{"formula": "Ag2Ba", "sg": "P6/mmm", "xc": "GGA-PBEsol", "elastic-constant Debye temperature TD [K]": 169.5}
{"formula": "CrMgSi4O10", "sg": "P4/ncc", "xc": "HSE06", "remark": "doubtful: the cell is unstable against strain in DFT", "c11 [GPa]": 231.7, "c12 [GPa]": 92.25, "c13 [GPa]": 58.60, "c33 [GPa]": 176.8, "c44 [GPa]": -3.20}
{"formula": "Bi2ZrTi3P2", "sg": "P-3m1", "case": "P3m1-type order, 4% pairs of dissimilar atoms", "xc": "HSE06", "remark": "doubtful: a label or description may not fit the structure that was computed", "density of states N(E) averaged over approximately EF ± 0.4 eV [states/eV per atom]": 0.356}
{"formula": "Y4FeRuCo2", "sg": "Pm", "case": "-0.75% biaxial strain in the (010) plane", "xc": "MACE-MPA-0 (machine-learned potential)", "volume per atom [Å^3/atom]": 21.1}
{"formula": "CoI3", "sg": "C2/m", "case": "+1.6% uniaxial strain along [010], other dimensions held", "xc": "rev-vdW-DF2", "calculated Eg [eV]": 0.51}
{"formula": "Co7Na4O16", "sg": "P21", "xc": "GGA-PBEsol", "remark": "doubtful: two programs disagree under PBEsol", "net spin moment [μ_B/atom]": 0.41}
{"formula": "ZrHfB4", "sg": "P6/mmm", "case": "under biaxial strain of -3% in the (10-10) plane", "xc": "BLYP", "density of states N(E) averaged over approximately EF ± 0.2 eV [states/eV per atom]": 0.101}
{"formula": "In4PSb3", "sg": "I-42m", "xc": "GGA-PBEsol", "softest optical mode frequency at q = 0 (negative if unstable) [1/cm]": 40.86}
{"formula": "Sn2AgPdCa", "sg": "I-4m2", "xc": "rMS-RPBEl", "density of states N(E) averaged over approximately EF ± 0.2 eV [states/eV per atom]": 0.446}
{"formula": "Al3GaP3As", "sg": "R3m", "xc": "r²SCAN", "effective mass of electrons [m_e]": 0.33}
{"formula": "GaNb3N", "sg": "Cmcm", "case": "under biaxial strain of -1.6% in the (001) plane", "xc": "GGA-PBEsol", "volume per atom [Å^3/atom]": 14.0}
{"formula": "InSiP", "sg": "R3m", "xc": "PET-OMat-S (machine-learned potential)", "volume per atom [Å^3/atom]": 24.3}
{"formula": "Hg5Se4Te", "sg": "R3m", "case": "under biaxial strain of +3% in the (0001) plane, other dimensions fixed", "xc": "r²SCAN", "mean nearest-neighbour distance [angstrom]": 2.731, "shortest Te nearest-neighbour distance [angstrom]": 2.843, "first-shell Te bond distance (max.) [angstrom]": 2.883}
{"formula": "C2N2Te2", "sg": "P212121", "case": "at 4 GPa", "xc": "rev-vdW-DF2", "volume per atom [Å^3/atom]": 19.5}
{"formula": "Zn4CuCaBaGe3", "sg": "P-4m2", "case": "under biaxial strain of -3% in the (001) plane", "xc": "r²SCAN", "lattice strain perpendicular to the (001) planes [%]": 2.740}
{"formula": "Au", "sg": "I4/mmm", "xc": "GGA-PBEsol", "volume per atom [Å^3/atom]": 17.4, "measured": "Au (Fm-3m): volume = 16.96 Å³/atom (diffraction)"}